Crystal & Symmetry & Functional & Remark & Formation energy [eV per atom] & experiment \\
\hline
delafossite AgAlO$_2$ & R-3m & r²SCAN & - & -2.23 & - \\
Sn3 Te4 & R-3m & N12 & doubtful: it includes the strain energy of another functional's geometry & -0.21 & - \\
Ca2 In1 Pd1 & P4/mmm & HSE06 & doubtful: it includes the strain energy of another functional's geometry & -0.59 & - \\
Pb5 S3 Se2 & Immm & r²SCAN & doubtful: it includes the strain energy of another functional's geometry & -0.67 & - \\
Rb2CaCd2Te4 & C2/m & r2SCAN+SOC & doubtful: it includes the strain energy of another functional's geometry & -1.14 & - \\
In1 Sr1 Zn2 & F-43m & r²SCAN & - & -0.09 & - \\
Al2 Ni1 Y1 & Cmcm & BEEF-vdW & - & -0.65 & - \\
CuSn & P21/m & PET-OMat-S (machine-learned potential) & - & 0.02 & - \\
Ru1 Sc5 & C2/m & PET-MAD-S 1.6 (machine-learned potential) & - & -0.26 & - \\
Cu2 Hf1 & P6/mmm & optB86b-vdW & - & -0.15 & - \\
LuCo4Au & F-43m & vdW-DF & doubtful: it includes the strain energy of another functional's geometry & -0.18 & - \\
Ag1 La1 Lu4 S8 & R3m & HSE06 & - & -2.02 & - \\
Hf2ZrS2Se2Te2 & C2/m & PET-OMat-S (machine-learned potential) & doubtful: it includes the strain energy of another functional's geometry & -1.25 & - \\
Au2 Ba1 Ca1 Zn2 & P-3m1 & MS-B86bl & - & -0.58 & - \\
Cd1 Hg1 Mg2 Te4 & P3m1 & SevenNet-0+D3(BJ) (machine-learned potential) & - & -0.52 & - \\
Ti2VC2Si & P3m1 & PBEsol & - & -0.82 & - \\
Li1 S1 Tl1 & P3m1 & SCAN+rVV10 & - & -0.89 & - \\
Al3 Ga1 P1 Sb3 & Pm & LDA & - & -0.22 & - \\
AgCuBr6 & R-3 & PBEsol & - & -0.23 & - \\
Ag1 Sr2 Zn1 & Fm-3m & PBEsol & - & -0.17 & - \\
CdGa2O4 & Imma & r²SCAN & - & -1.75 & CdGa2O4 (Fd-3m): formation enthalpy = -1356 kJ/mol (298 K, Kubaschewski's thermochemical tables) \\
B1 In2 Sb3 & P3m1 & LDA & - & 0.32 & - \\
Au1 Ge1 Zn2 & P6$_3$/mmc & LDA & doubtful: it includes the strain energy of another functional's geometry & 0.15 & - \\
Au2 In1 O6 Sc1 & P2/m & vdW-DF-C09 & doubtful: it includes the strain energy of another functional's geometry & -1.43 & - \\
LiCa4Al3N6 & Im-3m & SevenNet-0 (machine-learned potential) & - & -0.42 & - \\
Hf2 O7 Sc2 & Fd-3m & HSE06 & doubtful: it includes the strain energy of another functional's geometry & -3.45 & - \\
Rh2Sn3Ge & Fmm2 & r²SCAN & - & -0.30 & - \\
Hf1 Ta1 W3 & I4mm & r2SCAN+rVV10 & - & 0.00 & - \\
O4 Pb1 Pt1 & Cmmm & PBEsol & - & -0.71 & - \\
Mg2Hg4Se5S & Cm & PBEsol & doubtful: it relaxed to a cell whose proportions differ from the given one's by over 8% & -0.55 & - \\
ullmannite-type IrSbSe & P213 & MACE-MPA-0 (machine-learned potential) & - & -0.46 & - \\
Pt3 S4 Se2 & C2/m & r2SCAN+D3(BJ) & - & -0.49 & - \\